{"formula": "Ca3MgC8", "sg": "Immm", "xc": "DD-r2SCANH", "theoretical band gap [eV]": 4.35}
{"formula": "Mg2Sb2Se3SI2", "sg": "Cm", "xc": "r2SCAN", "density [g/cm³]": 4.891, "mean distance to the nearest neighbour [Å]": 2.656, "lattice constant a [Å]": 13.56, "lattice constant b [Å]": 4.037, "lattice constant c [Å]": 10.12, "β of the conventional cell [°]": 92.57}
{"formula": "Fr2CuBr5", "sg": "P4/mmm", "xc": "PBEsol", "volume [Å³ per atom]": 36.1}
{"formula": "Al4Ga2SbAs5", "sg": "R3", "xc": "LDA", "energy of formation [eV per atom]": -0.35}
{"formula": "MgZn2Se2Te", "sg": "Imm2", "xc": "PBEsol", "energy of formation [eV per atom]": -0.71}
{"formula": "ordered Sr0.75Ca0.25Br2", "sg": "I4/mmm", "xc": "HSE12s", "theoretical smallest direct gap [eV]": 5.287, "shear modulus (Hill average) [GPa]": 9.51, "Young's modulus (Hill average) [GPa]": 25.88, "elastic constant C11 [GPa]": 65.72, "elastic constant C12 [GPa]": 13.84, "elastic constant C13 [GPa]": 13.79}
{"formula": "Fe2AlB2", "sg": "Cmmm", "xc": "r2SCAN", "remark": "doubtful: two programs disagree under PBEsol", "lattice constant b [Å]": 10.94, "measured": "a = 2.926, b = 11.025, c = 2.871 Å (orthorhombic AlFe2B2 type, 300 K, X-ray powder diffraction, on the paper's own axes)"}
{"formula": "LiTi2As3", "sg": "P-4m2", "xc": "LDA", "density of states within about 0.2 eV of the Fermi level [states/eV per atom]": 0.503}
{"formula": "zinc-blende BeSe", "sg": "F-43m", "case": "+2.4% (111) biaxial strain, out-of-plane dimension fixed", "xc": "r2SCAN", "energy relative to the unstrained cell [meV/atom]": 11.92, "mean in-plane stress, positive in tension [GPa]": 4.456}
{"formula": "HfSi2", "sg": "P6_222", "xc": "r2SCAN+rVV10", "energy of formation [eV per atom]": -0.49}
{"formula": "CaMgZn2Al", "sg": "I-4m2", "xc": "HSE03", "volume [Å³ per atom]": 21.3}
{"formula": "CsLiS", "sg": "P4/nmm", "xc": "HSE06", "volume [Å³ per atom]": 26.3}
{"formula": "MnFe2Ni", "sg": "I4/mmm", "case": "biaxially strained by +2% in the (001) plane", "xc": "r2SCAN", "remark": "doubtful: it relaxed to a cell whose proportions differ from the given one's by over 8%", "net moment [μB per atom]": 2.45}
{"formula": "ordered Si0.4375Ge0.5625", "sg": "P3m1", "case": "ε_[0001] = +1.6%, uniaxial", "xc": "LDA", "energy relative to the unstrained cell [meV/atom]": 3.125, "uniaxial stress, positive in tension [GPa]": 2.993}
{"formula": "alpha-As2Te3", "sg": "C2/m", "case": "biaxially strained by +2% in the (001) plane", "xc": "r2SCAN+D3(BJ)", "remark": "without LO-TO splitting", "top optical phonon [cm⁻¹]": 202, "measured": "unstrained As2Te3 (alpha, monoclinic, C2/m): highest zone-centre phonon 200 cm⁻¹ (powder, 300 K, Raman spectroscopy)"}
{"formula": "SrPbCu2O2Se2", "sg": "P3m1", "case": "fixed SrPbCu2O2S2 cell", "xc": "r2SCAN+rVV10", "density of states within about 0.2 eV of the Fermi level [states/eV per atom]": 0.690}
{"formula": "ordered Ga0.25Al0.75N", "sg": "P3m1", "case": "at 20 GPa", "xc": "HSE06", "theoretical band gap [eV]": 5.41, "measured": "Ga0.25Al0.75N (alloy, wurtzite, P63mc): band gap 5.25 eV (film, 300 K, deep-UV photoluminescence)"}
{"formula": "Al3Ge", "sg": "Pm-3m", "xc": "HSE12", "theoretical band gap [eV]": 0.00}
{"formula": "Sr4N2HI", "sg": "R-3m", "xc": "PBE0+SOC", "theoretical smallest direct gap [eV]": 3.615, "shear modulus (Hill average) [GPa]": 28.82, "Young's modulus (Hill average) [GPa]": 70.95, "elastic constant C11 [GPa]": 97.89, "elastic constant C12 [GPa]": 29.43, "elastic constant C13 [GPa]": 19.64}
{"formula": "Pb4SSe2Te", "sg": "P2/m", "case": "biaxially strained by -0.8% in the (001) plane", "xc": "PET-OMat-S (machine-learned potential)", "volume [Å³ per atom]": 30.4}
{"formula": "YZrO2", "sg": "P4/mmm", "xc": "PBEsol", "density of states within about 0.2 eV of the Fermi level [states/eV per atom]": 0.427, "mean Fermi velocity [10⁵ m/s]": 6.552, "shear modulus (Hill average) [GPa]": 60.16, "Young's modulus (Hill average) [GPa]": 163.1, "elastic constant C11 [GPa]": 263.9, "elastic constant C12 [GPa]": 231.3}
{"formula": "Ti2CuAl3", "sg": "R-3m", "case": "+2.25% biaxial strain in the (11-20) plane", "xc": "MACE-MPA-0 (machine-learned potential)", "volume [Å³ per atom]": 15.8}
{"formula": "SiC", "sg": "Imm2", "case": "biaxially strained by +0.8% in the (100) plane", "xc": "GFN1-xTB (tight binding)", "volume [Å³ per atom]": 11.7, "measured": "unstrained SiC (R3m): volume 10.36 Å³/atom (diffraction)"}
{"formula": "YScCS", "sg": "R3m", "xc": "HSE12s", "theoretical smallest direct gap [eV]": 1.012}
{"formula": "rhombohedral BiFeO3", "xc": "PBEsol+DMFT", "largest lasting moment of a d shell in the paramagnet [μB]": 4.687, "largest instantaneous moment of a d shell [μB]": 4.715}
{"formula": "zinc-blende AlAs", "case": "+4.5% [001]/[110] shear strain", "xc": "PBEsol+SOC", "energy relative to the unstrained cell [meV/atom]": 7.430, "shear stress [GPa]": 2.308}
{"formula": "ordered HfSe1.5Te0.5", "sg": "Cm", "xc": "rVV10", "energy of formation [eV per atom]": -1.14}
{"formula": "Cd2BN2Cl", "sg": "C2/c", "xc": "PBEsol0", "volume [Å³ per atom]": 17.1}
{"formula": "HfZrSi2", "sg": "Amm2", "xc": "HSE06", "theoretical band gap [eV]": 0.00}
{"formula": "LiAgGa2S4", "sg": "I-42m", "case": "biaxially strained by -1.2% in the (001) plane", "xc": "SevenNet-l3i5 (machine-learned potential)", "lowest optical phonon at the zone centre (negative if imaginary) [cm⁻¹]": 61.36}
{"formula": "Ir3Si", "sg": "I4/mcm", "xc": "r2SCAN", "volume [Å³ per atom]": 13.8}
{"formula": "3R-WS2", "sg": "R3m", "xc": "HSE06+D3(BJ)", "theoretical band gap [eV]": 1.57, "measured": "optical gap 2.07 eV (3R)"}